Compound; Space group; Case; Functional; Result; lab value
AlHTe; I4122; -; hybrid DFT (HSE06); theoretical E_gap 1.80 eV; -
TlTaS3; P63mc; -; hybrid DFT (HSE06); "theoretical direct band gap 0.65 eV; density 6.18 g/cc; energy relative to the most stable decomposition products 65 meV/atom"; TlTaS3 (Pnma): optical gap 0.78 eV (at an unstated temperature)
Li3Mn4Fe2Al3; P-3m1; -; DFT (r2SCAN); ΔEf -0.03 eV atom⁻¹; -
CsRbO; C2/m; -; vdW-DF-cx; "theoretical difference between the minimum direct gap and the fundamental band gap of the freestanding monolayer 0.02 eV; single-layer E_vac − E_VBM (E_vac − EF for a metal) 1.87 eV; ΔE_vac across an isolated layer 0.00 eV; theoretical band gap increase from bulk to freestanding monolayer -0.67 eV; net magnetic moment per unit area of a freestanding monolayer 0 μB per nm²"; -
ordered ZrCo2Sn0.5Ge0.5; R-3m; -; DFT (r2SCAN); "maximum atomic magnetic moment μ_max 1.24 Bohr magnetons; μ0M 0.40 T; unsigned degree of spin polarisation at EF 100 %; lowest energy among non-FM spin configurations, referenced to FM 129 meV per magnetic atom"; -
KAlSiS4; P4/nbm; -; DFT (r2SCAN); average volume per atom 26.5 A^3/atom; -
ordered Cs0.25Rb0.75Cl; Im-3m; -; PBE0; theoretical E_gap 6.90 eV; -
Cr2SbAsO6; R3; -; hybrid DFT (HSE06); theoretical direct band gap 4.27 eV; -
Cu2O(PO4); C2/m; -; DFT (r2SCAN); "maximum atomic magnetic moment μ_max 0.74 Bohr magnetons; μ0M 0.00 T; lowest energy among non-FM spin configurations, referenced to FM -9 meV per magnetic atom"; -
Gd(OH)3; P63/m; -; DFT (r2SCAN); "maximum atomic magnetic moment μ_max 6.91 Bohr magnetons; μ0M 0.00 T; lowest energy among non-FM spin configurations, referenced to FM -1 meV per magnetic atom"; saturation moment per atom 0.9986 μB (powder, in a saturating field, 2 K, SQUID magnetisation)
Ca3Mg2; R-3m; -; DFT (PBEsol); ρ(300 K) 22.2 μΩ cm; -
La9Co; P-3m1; -; DFT (r2SCAN); ΔEf -0.02 eV atom⁻¹; -
Re3Te4Cl; P-1; -; r2SCAN+rVV10; average volume per atom 25.4 A^3/atom; -
silver hexaselenohypodiphosphate; R-3; -; optB86b-vdW; ΔEf -0.03 eV atom⁻¹; -
ThAl4C4; I4/m; -; DFT-LDA; "density 5.91 g/cc; density of states at the Fermi energy 0.083 per eV per atom"; -
GaMoO3; R-3; element: Mo; PBEsol+U+V (U and V by linear response); largest atomic magnetic moment from PBEsol+U+V 1.68 Bohr magnetons; -